Computed values

DFT (PBEsol) run on rhombohedral NaLiNb2O6 (space group No. 146), pressurized to 2 GPa (remark: without LO-TO splitting) finished: ω_max(Γ) = 901 cm-1
MACE-MPA-0 (machine-learned potential) run on BiScO3 (space group P4mm) finished: atomic volume = 15.3 Å^3/atom [experimental value: BiScO3 (C2): volume = 13.73 Å³/atom (diffraction)]
DFT (PBE) run on orthorhombic Zr3N2O3 (space group No. 36), -0.75% (001) biaxial strain finished: calculated minimum direct energy gap = 2.874 eV
DFT (PBE) run on β-copper(I) tetraiodomercurate(II), +1.2% uniaxial deformation along [110] finished: lattice parameter a = 6.195 Å, cell parameter along the c axis = 12.83 Å, mass per unit volume = 5.635 g/cm^3, mean nearest-neighbor separation = 2.675 Å, shortest Cu nearest-neighbour distance = 2.637 Å, distance from Cu to its farthest first-shell neighbor = 2.642 Å [experimental value: unstrained Cu2HgI4 (I-42m): a = 6.092, c = 12.243 Å (diffraction), density = 6.009 g/cm³]
DFT (PBE) run on trigonal Sc2AlN3 (space group No. 164), -1.6% uniaxial deformation along [0001] finished: calculated bandgap energy = 0.36 eV
DFT (PBEsol) run on orthorhombic SnHfSi2O8 (space group No. 44), -0.8% (001) biaxial strain finished: calculated minimum direct energy gap = 2.896 eV
r2SCAN meta-GGA run on rhombohedral bismuth, -0.5% (0001) biaxial strain finished: min. optical phonon freq. at Γ (imag. as negative) = 90.34 cm-1
vdW-DF-cx run on rhombohedral HfZr3WC5 (space group No. 160), -3% uniaxial deformation along [11-20] finished: density of states within about 0.2 eV of the Fermi energy = 0.229 states/eV per atom
DFT (PBE) run on Pb5Sn2S5Se2 (space group R3m), -1.5% biaxial strain in the (10-10) plane finished: atomic volume = 26.8 Å^3/atom
MS2 run on trigonal CaMg2Sb2 (space group No. 164), +1.5% biaxial (0001) strain at constant perpendicular cell length finished: calculated minimum direct energy gap = 1.535 eV
DFT (PBE) run on ScInN2 (space group R-3m), -1% biaxial strain in the (10-10) plane finished: lattice parameter a = 3.292 Å, cell parameter along the c axis = 15.61 Å, mass per unit volume = 6.437 g/cm^3, mean nearest-neighbor separation = 2.270 Å, shortest Sc nearest-neighbour distance = 2.251 Å, distance from Sc to its farthest first-shell neighbor = 2.274 Å
DFT-LDA run on Cd2PI (space group R3m), -1.5% biaxial strain in the (0001) plane, other dimensions held finished: min. optical phonon freq. at Γ (imag. as negative) = 29.23 cm-1
DFT (PBEsol) run on rhombohedral Zn2LaSbO6 (space group No. 148) finished: mass per unit volume = 6.004 g/cm^3, mean nearest-neighbor separation = 2.035 Å, lattice parameter a = 5.310 Å, cell parameter along the c axis = 16.56 Å, avg. NN distance at the Zn site (9 neighbors) = 2.483 Å
DFT-LDA run on CrN (space group I4/mmm), -1.2% biaxial strain in the (001) plane finished: lattice strain Δd/d0 of the (001) planes = 0.387 %
CHGNet 0.3.0 (machine-learned potential) run on tetragonal Fe6GaSn (space group No. 123), pressurized to 10 GPa (remark: doubtful: it relaxed to a cell whose proportions differ from the given one's by over 8%) finished: atomic volume = 11.9 Å^3/atom
DFT (PBE) run on monoclinic Si4GeC2Sn (space group No. 6), Pm-ordered, unlike-pair fraction 57% finished: density of states within about 0.4 eV of the Fermi energy = 0.128 states/eV per atom, relative energy taking the Pm atomic ordering with 71% unlike-species pairs as zero = 49.04 meV per atom
CHGNet 0.3.0 (machine-learned potential) run on 4H-silicon finished: second-order elastic constant C44 = 41.53 GPa, Poisson's ratio (Voigt–Reuss–Hill average) = 0.254, estimated Vickers hardness (empirical correlation) = 6.650 GPa, longitudinal acoustic velocity (polycrystalline average) = 7.630 km/s, polycrystalline shear wave velocity = 4.383 km/s, Debye temperature derived from elastic moduli = 530.9 K [experimental value: Si (Fd-3m): Vickers hardness = 12 GPa, longitudinal speed of sound = 8430 m/s, or 8.43 km/s, transverse speed of sound = 5.84 km/s, Debye temperature = 640 K (bulk value); Si (amorphous): Poisson's ratio = 0.22 (298 K)]
PBE+D3(BJ) run on tetragonal CaHBr (calcium hydride bromide) (space group No. 129), -1% (001) biaxial strain finished: lattice strain Δd/d0 of the (001) planes = 1.836 %
PBE+U run on calcite-type chromium borate, moments aligned ferromagnetically finished: net magnetic moment μ = 0.60 μB per atom
revPBE run on IrPt2NiSi4 (space group Pm) finished: calculated bandgap energy = 0.00 eV
MACE-MPA-0 (machine-learned potential) run on trigonal PtIr (space group No. 164) finished: formation energy from the elements = 0.09 eV per atom
DFT (PBEsol) run on CsW3O9 (space group P6/mmm), at 10 GPa finished: dilatation ΔV/V = -4.821 %
DFT (PBEsol) run on hcp hafnium, pressurized to 1.5 GPa finished: density of states within about 0.2 eV of the Fermi energy = 0.789 states/eV per atom, average vF = 3.533 10⁵ m/s, Drude plasma energy ħω_p averaged over directions = 4.293 eV, ħω_p,ab = 4.199 eV, unscreened plasma frequency along c = 4.475 eV, ρ × λ (directional average) = 13.47 10⁻¹⁶ Ω m²
DFT-LDA run on monoclinic InGaAl2N4 (space group No. 8) finished: calculated minimum direct energy gap = 1.933 eV